| formula | space group | system | lab value | method | remark | result |
|---|---|---|---|---|---|---|
| wurtzite InP | P63mc, no. 186 | - | - | DFT (PBE) | - | second-order elastic constant C33 120.5 GPa; second-order elastic constant C44 25.96 GPa |
| VSi2C2Sn | P3m1 | - | - | rev-vdW-DF2 | - | net magnetization 0.23 μ_B/atom |
| ordered Ta0.5Nb0.5Sb | Imm2, no. 44 | - | - | DFT (PBEsol) | - | softest optical mode frequency at q = 0 (negative if unstable) 105.4 cm^-1 |
| ZnSiN2 | P3m1, no. 156 | - | - | DFT (PBE) | without LO-TO splitting | top zone-centre optical mode 986 cm^-1 |
| Fe-Mn-Pt-Ni compound Fe2MnPt3Ni2 | Pmmm, no. 47 | - | - | MACE-MPA-0 (machine-learned potential) | - | mean atomic volume 13.5 Å3/atom |
| W3MoSe8 | P-6m2 | +3% uniaxial strain along [11-20] | - | r²SCAN+rVV10 | doubtful | effective mass of electrons 0.80 m_0 |
| ilmenite-type MnSnO3 | - | uniaxial strain ∥ [1-100]: +0.75% | unstrained MnSnO3 (R-3): volume = 12.02 Å³/atom (diffraction) | DFT (PBEsol) | - | mean atomic volume 12.0 Å3/atom |
| wurtzite GaN | - | - | C44 = 105 GPa (single crystal, 300 K), Poisson's ratio = 0.183 (298 K), Knoop hardness = 10.8 GPa (wurtzite, 300 K), longitudinal speed of sound = 7.8 km/s (from the single-crystal elastic constants), transverse speed of sound = 4.44 km/s (from the single-crystal elastic constants), Debye temperature = 600 K (298 K) | Stillinger-Weber (force field) | - | second-order elastic constant C44 97.13 GPa; VRH Poisson's ratio 0.281; empirical Vickers hardness estimate 15.96 GPa; longitudinal wave velocity of the polycrystalline aggregate 7.568 km/s; polycrystalline shear wave velocity 4.179 km/s; Debye temperature ΘD from the average sound velocity 614.5 K |
| titanium vanadium molybdenum nitride TiVMoN3 | P3m1, no. 156 | under 1.5 GPa pressure | - | DFT (PBE) | - | lattice parameter a 2.945 Å; unit-cell edge length c 7.536 Å; mass per unit volume 6.945 g/cc; average nearest-neighbor distance 2.090 Å; d_min(V–first shell) 2.035 Å; maximum first-shell bond length around vanadium 2.111 Å |
| Y-Ag-Hg-In compound Y4AgHg2In | R-3m, no. 166 | sheared by +2.25% between the [0001] and [11-20] axes | - | r2SCAN meta-GGA | - | electronic DOS in a window of about ±0.2 eV centered on the Fermi energy 0.743 states/eV per atom; E_strained − E_unstrained 1.167 meV/atom; σ_shear 0.615 GPa |
| Au-Ag-Sn compound AuAgSn2 | Imm2, no. 44 | - | - | PET-OMat-S (machine-learned potential) | - | softest optical mode frequency at q = 0 (negative if unstable) 34.32 cm^-1 |
| Mn3ZnC | Pm-3m | spins alternating (111) planes | - | RPBE | doubtful: it includes the strain energy of another functional's geometry | energy relative to the FM-initialized state 81.32 meV per Mn atom |